CsCd4As3 (space group R-3m) was studied in r2SCAN+D3(BJ)-ATM (remark: doubtful: it includes the strain energy of another functional's geometry), where its formation enthalpy equals -0.3 eV/atom.

β-silicon nitride (space group P6_3/m) ((11-20) biaxial strain, ε = +2.25%) was studied in PBE+D3, where its m_e* equals 0.50 m₀. In the lab, Si3N4 (amorphous) shows an electron mass of 0.5 m_e (film, approximate value).

GaAl2N3 (space group P3m1) was studied in PBE, where its wavenumber of the lowest-lying optical phonon at the Brillouin zone centre (negative if imaginary) equals 163.4 cm-1.

ordered CuI0.25Cl0.75 (space group P-43m) ((111) biaxial strain, ε = -2%) was studied in r²SCAN, where its unit-cell parameter a equals 5.498 angstrom, its mass density equals 4.877 g/cm3, its mean nearest-neighbour (NN) spacing equals 2.342 angstrom, its minimum first-shell distance around I equals 2.541 angstrom, its maximum first-shell I–neighbour separation r_max equals 2.567 angstrom and its out-of-plane strain normal to (111) equals 2.189 %.

Ag2TaNbO6 (space group R3) (under biaxial strain of +3% in the (0001) plane, other dimensions fixed) was studied in PBEsol, where its ΔE vs. the undeformed cell equals 22.00 meV per atom and its average in-plane stress (tensile positive) equals 9.070 GPa.

Within PBE, LaCrGe3 (space group P6_3/mmc) is found to have a density of electronic states g(E) within roughly 0.2 eV on either side of the Fermi level of 0.384 states/eV per atom, a spin polarization near the Fermi level of -43.73 % and a highest spin magnetic moment among all atomic sites of 1.566 μB. In the lab, LaCrGe3 (P63/mmc) shows an ordered moment of 1.25 μB (hexagonal BaNiO3-type, for Cr).

Within PBE, ordered Cd0.6Zn0.4S (space group R3m) (uniaxial strain ∥ [11-20]: +1%) is found to have a c-axis lattice parameter of 49.99 angstrom, a mass density of 4.395 g/cm3, a mean nearest-neighbour (NN) spacing of 2.452 angstrom, a minimum first-shell distance around Zn of 2.348 angstrom, a maximum first-shell Zn–neighbour separation r_max of 2.448 angstrom and a mean transverse normal strain of -0.320 %.

Within PBE+U, EuZnGa3 (space group Pm-3m) is found to have a formation enthalpy of -0.3 eV/atom.

Within rev-vdW-DF2, protactinium nitride (space group P6_3mc) is found to have an atomic volume of 18 Å3/atom.

Within r2SCAN+rVV10, Ca3H2I4 (space group I4/mmm) (at 6 GPa) is found to have an atomic volume of 30 Å3/atom.

Ca2BiNbO6 (space group Amm2) was studied in PBEsol (remark: doubtful), where its m_e* equals 0.93 m₀.

GaY4N5 (space group R3m) was studied in PET-OMat-S (machine-learned potential), where its C44 equals 22.36 GPa.

Within PBE, SnBi2Te4 (space group I-4m2) (uniaxial strain ∥ [001]: -1%) is found to have a mean transverse normal strain of 0.036 %.

Within PBE, RuIr (space group P4/mmm) is found to have a formation enthalpy of 0.0 eV/atom.

ZnIn2S4 (space group P63mc) (-3% uniaxial strain along [1-100]) was studied in PBE+D3(BJ), where its wavenumber of the lowest-lying optical phonon at the Brillouin zone centre (negative if imaginary) equals 14.19 cm-1.

Within r²SCAN, La2SbO2 (space group I4/mmm) is found to have a computed E_g of 0.0 eV. In experiments on La2SbO2 (anti-ThCr2Si2 type tetragonal, I4/mmm), the band gap is 0.17 eV (film, optical absorption).